We ran r2SCAN on CdAlGe3Si3AsS (space group R3m) (temperature: 300) and found that its largest principal value of the r2SCAN BTE lattice thermal conductivity tensor at room temperature is 25.26 W/mK, its average LTC at room temperature excluding isotope scattering, from r2SCAN Boltzmann transport calculations is 22.36 W/mK, its four-phonon contribution to the total scattering rate of heat-carrying phonons at room temperature (BTE, r2SCAN) is 12.6 %, its phonon MFP at 50% of cumulative κL at room temperature from the Boltzmann transport equation with r2SCAN is 74.2 nm, its aa component of the lattice thermal conductivity tensor at room temperature (BTE with r2SCAN force constants) is 25.26 W/mK and its BTE-calculated b-direction phonon thermal conductivity κph at room temperature in r2SCAN is 25.26 W/mK.
When CoAlO3 (cobalt aluminum oxide) (space group R-3) (temperature: 300, grain: 20) is calculated with r2SCAN, the largest principal value of the r2SCAN BTE lattice thermal conductivity tensor at room temperature is 43.91 W/mK, the average LTC at room temperature excluding isotope scattering, from r2SCAN Boltzmann transport calculations is 43.25 W/mK, the four-phonon contribution to the total scattering rate of heat-carrying phonons at room temperature (BTE, r2SCAN) is 1.8 %, the phonon MFP at 50% of cumulative κL at room temperature from the Boltzmann transport equation with r2SCAN is 84.1 nm, the aa component of the lattice thermal conductivity tensor at room temperature (BTE with r2SCAN force constants) is 43.91 W/mK and the BTE-calculated b-direction phonon thermal conductivity κph at room temperature in r2SCAN is 43.91 W/mK.
When ordered GeSe0.75S0.25 (space group P-1) is calculated with r²SCAN+rVV10, the largest principal value of the r2SCAN BTE lattice thermal conductivity tensor at room temperature is 7.07 W/mK.
We ran r2SCAN on Be2SiO4 (beryllium silicate) (space group I-42d) (temperature: 300) and found that its largest principal value of the r2SCAN BTE lattice thermal conductivity tensor at room temperature is 86.18 W/mK, its average LTC at room temperature excluding isotope scattering, from r2SCAN Boltzmann transport calculations is 86.74 W/mK, its four-phonon contribution to the total scattering rate of heat-carrying phonons at room temperature (BTE, r2SCAN) is 2.0 %, its phonon MFP at 50% of cumulative κL at room temperature from the Boltzmann transport equation with r2SCAN is 124.4 nm, its aa component of the lattice thermal conductivity tensor at room temperature (BTE with r2SCAN force constants) is 86.18 W/mK and its BTE-calculated b-direction phonon thermal conductivity κph at room temperature in r2SCAN is 86.18 W/mK.
When La2ScAlO6 (lanthanum scandium aluminum oxide) (space group P21/c) (temperature: 300) is calculated with r2SCAN, the largest principal value of the r2SCAN BTE lattice thermal conductivity tensor at room temperature is 5.32 W/mK, the average LTC at room temperature excluding isotope scattering, from r2SCAN Boltzmann transport calculations is 4.70 W/mK, the four-phonon contribution to the total scattering rate of heat-carrying phonons at room temperature (BTE, r2SCAN) is 7.4 %, the phonon MFP at 50% of cumulative κL at room temperature from the Boltzmann transport equation with r2SCAN is 37.7 nm, the aa component of the lattice thermal conductivity tensor at room temperature (BTE with r2SCAN force constants) is 5.31 W/mK and the BTE-calculated b-direction phonon thermal conductivity κph at room temperature in r2SCAN is 4.75 W/mK.
When ordered Ge0.5Si0.5As (space group R3m) (temperature: 300) is calculated with r²SCAN+D4, the largest principal value of the r2SCAN BTE lattice thermal conductivity tensor at room temperature is 61.49 W/mK, the average LTC at room temperature excluding isotope scattering, from r2SCAN Boltzmann transport calculations is 44.03 W/mK, the four-phonon contribution to the total scattering rate of heat-carrying phonons at room temperature (BTE, r2SCAN) is 8.0 %, the phonon MFP at 50% of cumulative κL at room temperature from the Boltzmann transport equation with r2SCAN is 256.2 nm, the aa component of the lattice thermal conductivity tensor at room temperature (BTE with r2SCAN force constants) is 61.49 W/mK and the BTE-calculated b-direction phonon thermal conductivity κph at room temperature in r2SCAN is 61.49 W/mK.
When SnONH (space group Pnma) is calculated with r²SCAN+rVV10, the largest principal value of the r2SCAN BTE lattice thermal conductivity tensor at room temperature is 41.13 W/mK.
We ran r2SCAN on Y6WO12 (yttrium tungsten oxide) (space group R-3) and found that its largest principal value of the r2SCAN BTE lattice thermal conductivity tensor at room temperature is 5.41 W/mK.
When ordered Ga0.75Al1.25O3 (space group P1) (temperature: 300) is calculated with r2SCAN, the largest principal value of the r2SCAN BTE lattice thermal conductivity tensor at room temperature is 23.77 W/mK, the average LTC at room temperature excluding isotope scattering, from r2SCAN Boltzmann transport calculations is 20.72 W/mK, the four-phonon contribution to the total scattering rate of heat-carrying phonons at room temperature (BTE, r2SCAN) is 2.4 %, the phonon MFP at 50% of cumulative κL at room temperature from the Boltzmann transport equation with r2SCAN is 112.8 nm, the aa component of the lattice thermal conductivity tensor at room temperature (BTE with r2SCAN force constants) is 17.15 W/mK and the BTE-calculated b-direction phonon thermal conductivity κph at room temperature in r2SCAN is 23.74 W/mK.
When Ag2GeTe3 (space group Cmc21) (temperature: 300) is calculated with r²SCAN+rVV10, the largest principal value of the r2SCAN BTE lattice thermal conductivity tensor at room temperature is 0.50 W/mK, the average LTC at room temperature excluding isotope scattering, from r2SCAN Boltzmann transport calculations is 0.49 W/mK, the four-phonon contribution to the total scattering rate of heat-carrying phonons at room temperature (BTE, r2SCAN) is 28.4 %, the phonon MFP at 50% of cumulative κL at room temperature from the Boltzmann transport equation with r2SCAN is 7.6 nm, the aa component of the lattice thermal conductivity tensor at room temperature (BTE with r2SCAN force constants) is 0.49 W/mK and the BTE-calculated b-direction phonon thermal conductivity κph at room temperature in r2SCAN is 0.47 W/mK.
When Be2NiO3 (space group P-4m2) is calculated with r2SCAN, the largest principal value of the r2SCAN BTE lattice thermal conductivity tensor at room temperature is 136.79 W/mK.
We ran r2SCAN on kesterite Ag2ZnGeS4 (space group I-4) and found that its largest principal value of the r2SCAN BTE lattice thermal conductivity tensor at room temperature is 0.74 W/mK.
We ran r2SCAN on AgCuB2Se4 (space group P2221) and found that its largest principal value of the r2SCAN BTE lattice thermal conductivity tensor at room temperature is 1.46 W/mK.
We ran r2SCAN on BeB2O4 (space group Cc) and found that its largest principal value of the r2SCAN BTE lattice thermal conductivity tensor at room temperature is 97.78 W/mK and its κ_lat/α_linear (r2SCAN, 300 K) is 28.61 MW/m.
When marcasite-type ruthenium diantimonide is calculated with r2SCAN, the largest principal value of the r2SCAN BTE lattice thermal conductivity tensor at room temperature is 24.55 W/mK.
We ran r²SCAN+rVV10 on ordered Cd0.5Zn0.5As2 (space group F222) (temperature: 300) and found that its largest principal value of the r2SCAN BTE lattice thermal conductivity tensor at room temperature is 4.90 W/mK, its average LTC at room temperature excluding isotope scattering, from r2SCAN Boltzmann transport calculations is 3.96 W/mK, its four-phonon contribution to the total scattering rate of heat-carrying phonons at room temperature (BTE, r2SCAN) is 7.7 %, its phonon MFP at 50% of cumulative κL at room temperature from the Boltzmann transport equation with r2SCAN is 70.4 nm, its aa component of the lattice thermal conductivity tensor at room temperature (BTE with r2SCAN force constants) is 3.57 W/mK and its BTE-calculated b-direction phonon thermal conductivity κph at room temperature in r2SCAN is 3.31 W/mK.
When AlSiCN (space group Pmn21) is calculated with r2SCAN, the largest principal value of the r2SCAN BTE lattice thermal conductivity tensor at room temperature is 298.48 W/mK.
We ran r2SCAN on rhombohedral LAO (space group R-3c) (temperature: 300) and found that its largest principal value of the r2SCAN BTE lattice thermal conductivity tensor at room temperature is 11.53 W/mK, its average LTC at room temperature excluding isotope scattering, from r2SCAN Boltzmann transport calculations is 10.19 W/mK, its four-phonon contribution to the total scattering rate of heat-carrying phonons at room temperature (BTE, r2SCAN) is 9.5 %, its phonon MFP at 50% of cumulative κL at room temperature from the Boltzmann transport equation with r2SCAN is 4.3 nm, its aa component of the lattice thermal conductivity tensor at room temperature (BTE with r2SCAN force constants) is 9.51 W/mK and its BTE-calculated b-direction phonon thermal conductivity κph at room temperature in r2SCAN is 9.51 W/mK. Experiment gives it a thermal conductivity of 9 W/(m K) (295 K).
We ran r2SCAN on Cu2GeO3 (space group Cm) and found that its largest principal value of the r2SCAN BTE lattice thermal conductivity tensor at room temperature is 10.57 W/mK.
When ScSbTe3 (space group Pnma) is calculated with r²SCAN+rVV10, the largest principal value of the r2SCAN BTE lattice thermal conductivity tensor at room temperature is 2.17 W/mK.
We ran r²SCAN+rVV10 on RaHfSe3 (radium hafnium selenide) (space group Pnma) (temperature: 300) and found that its largest principal value of the r2SCAN BTE lattice thermal conductivity tensor at room temperature is 1.78 W/mK, its average LTC at room temperature excluding isotope scattering, from r2SCAN Boltzmann transport calculations is 0.93 W/mK, its four-phonon contribution to the total scattering rate of heat-carrying phonons at room temperature (BTE, r2SCAN) is 11.7 %, its phonon MFP at 50% of cumulative κL at room temperature from the Boltzmann transport equation with r2SCAN is 4.4 nm, its aa component of the lattice thermal conductivity tensor at room temperature (BTE with r2SCAN force constants) is 1.78 W/mK and its BTE-calculated b-direction phonon thermal conductivity κph at room temperature in r2SCAN is 0.53 W/mK.
We ran r²SCAN+rVV10 on Au3TaTe4 (gold tantalum telluride) (space group P-43m) (temperature: 300) and found that its largest principal value of the r2SCAN BTE lattice thermal conductivity tensor at room temperature is 1.84 W/mK, its average LTC at room temperature excluding isotope scattering, from r2SCAN Boltzmann transport calculations is 1.85 W/mK, its four-phonon contribution to the total scattering rate of heat-carrying phonons at room temperature (BTE, r2SCAN) is 20.4 %, its phonon MFP at 50% of cumulative κL at room temperature from the Boltzmann transport equation with r2SCAN is 91.5 nm, its aa component of the lattice thermal conductivity tensor at room temperature (BTE with r2SCAN force constants) is 1.84 W/mK and its BTE-calculated b-direction phonon thermal conductivity κph at room temperature in r2SCAN is 1.84 W/mK.
When Cd4Se3S (space group Pmn21) (temperature: 300) is calculated with r2SCAN, the largest principal value of the r2SCAN BTE lattice thermal conductivity tensor at room temperature is 6.58 W/mK, the average LTC at room temperature excluding isotope scattering, from r2SCAN Boltzmann transport calculations is 6.20 W/mK, the Γ_4ph/Γ_total of heat-carrying phonons (r2SCAN, 300 K) is 38 %, the phonon MFP at 50% of cumulative κL at room temperature from the Boltzmann transport equation with r2SCAN is 208.5 nm, the aa component of the lattice thermal conductivity tensor at room temperature (BTE with r2SCAN force constants) is 5.74 W/mK and the BTE-calculated b-direction phonon thermal conductivity κph at room temperature in r2SCAN is 6.01 W/mK.
When CuZn2GaTe4 (space group I-4) (temperature: 300) is calculated with r2SCAN, the largest principal value of the r2SCAN BTE lattice thermal conductivity tensor at room temperature is 12.51 W/mK, the average LTC at room temperature excluding isotope scattering, from r2SCAN Boltzmann transport calculations is 12.37 W/mK, the four-phonon contribution to the total scattering rate of heat-carrying phonons at room temperature (BTE, r2SCAN) is 15.7 %, the phonon MFP at 50% of cumulative κL at room temperature from the Boltzmann transport equation with r2SCAN is 179.8 nm, the aa component of the lattice thermal conductivity tensor at room temperature (BTE with r2SCAN force constants) is 12.51 W/mK and the BTE-calculated b-direction phonon thermal conductivity κph at room temperature in r2SCAN is 12.51 W/mK.
We ran r²SCAN+rVV10 on CsBa2GaTe4 (cesium barium gallium telluride) (space group Pnma) (temperature: 300) and found that its largest principal value of the r2SCAN BTE lattice thermal conductivity tensor at room temperature is 0.32 W/mK, its average LTC at room temperature excluding isotope scattering, from r2SCAN Boltzmann transport calculations is 0.29 W/mK, its four-phonon contribution to the total scattering rate of heat-carrying phonons at room temperature (BTE, r2SCAN) is 14.1 %, its phonon MFP at 50% of cumulative κL at room temperature from the Boltzmann transport equation with r2SCAN is 4.8 nm, its aa component of the lattice thermal conductivity tensor at room temperature (BTE with r2SCAN force constants) is 0.32 W/mK and its BTE-calculated b-direction phonon thermal conductivity κph at room temperature in r2SCAN is 0.27 W/mK.
We ran r²SCAN+rVV10 on YSi3O (space group P-3m1) (temperature: 300) and found that its largest principal value of the r2SCAN BTE lattice thermal conductivity tensor at room temperature is 27.38 W/mK, its average LTC at room temperature excluding isotope scattering, from r2SCAN Boltzmann transport calculations is 22.36 W/mK, its four-phonon contribution to the total scattering rate of heat-carrying phonons at room temperature (BTE, r2SCAN) is 3.8 %, its phonon MFP at 50% of cumulative κL at room temperature from the Boltzmann transport equation with r2SCAN is 47.7 nm, its aa component of the lattice thermal conductivity tensor at room temperature (BTE with r2SCAN force constants) is 27.38 W/mK and its BTE-calculated b-direction phonon thermal conductivity κph at room temperature in r2SCAN is 27.38 W/mK.
We ran r2SCAN on Ca2BiVO6 (calcium bismuth vanadium oxide) (space group Cmc21) and found that its largest principal value of the r2SCAN BTE lattice thermal conductivity tensor at room temperature is 2.45 W/mK.
We ran r2SCAN on BaSnS3 (barium tin sulfide) (space group Pnma) (temperature: 300) and found that its largest principal value of the r2SCAN BTE lattice thermal conductivity tensor at room temperature is 3.35 W/mK, its average LTC at room temperature excluding isotope scattering, from r2SCAN Boltzmann transport calculations is 2.48 W/mK, its four-phonon contribution to the total scattering rate of heat-carrying phonons at room temperature (BTE, r2SCAN) is 6.0 %, its phonon MFP at 50% of cumulative κL at room temperature from the Boltzmann transport equation with r2SCAN is 35.9 nm, its aa component of the lattice thermal conductivity tensor at room temperature (BTE with r2SCAN force constants) is 1.96 W/mK and its BTE-calculated b-direction phonon thermal conductivity κph at room temperature in r2SCAN is 3.35 W/mK.
We ran r2SCAN on ordered HgAs1.5P0.5 (space group P21) (temperature: 300) and found that its largest principal value of the r2SCAN BTE lattice thermal conductivity tensor at room temperature is 0.92 W/mK, its average LTC at room temperature excluding isotope scattering, from r2SCAN Boltzmann transport calculations is 0.73 W/mK, its four-phonon contribution to the total scattering rate of heat-carrying phonons at room temperature (BTE, r2SCAN) is 26.4 %, its phonon MFP at 50% of cumulative κL at room temperature from the Boltzmann transport equation with r2SCAN is 50.9 nm, its aa component of the lattice thermal conductivity tensor at room temperature (BTE with r2SCAN force constants) is 0.57 W/mK and its BTE-calculated b-direction phonon thermal conductivity κph at room temperature in r2SCAN is 0.92 W/mK.
We ran r²SCAN+rVV10 on PbSn2GeTe4 (space group Cm) and found that its largest principal value of the r2SCAN BTE lattice thermal conductivity tensor at room temperature is 1.01 W/mK.
When rhombohedral Sb2Te3 (space group R-3m) is calculated with r²SCAN+D4, the largest principal value of the r2SCAN BTE lattice thermal conductivity tensor at room temperature is 1.94 W/mK.
We ran r2SCAN on Sc2S3 (space group Immm) (temperature: 300) and found that its largest principal value of the r2SCAN BTE lattice thermal conductivity tensor at room temperature is 13.62 W/mK, its average LTC at room temperature excluding isotope scattering, from r2SCAN Boltzmann transport calculations is 10.89 W/mK, its four-phonon contribution to the total scattering rate of heat-carrying phonons at room temperature (BTE, r2SCAN) is 7.7 %, its phonon MFP at 50% of cumulative κL at room temperature from the Boltzmann transport equation with r2SCAN is 44.6 nm, its aa component of the lattice thermal conductivity tensor at room temperature (BTE with r2SCAN force constants) is 13.62 W/mK and its BTE-calculated b-direction phonon thermal conductivity κph at room temperature in r2SCAN is 7.61 W/mK.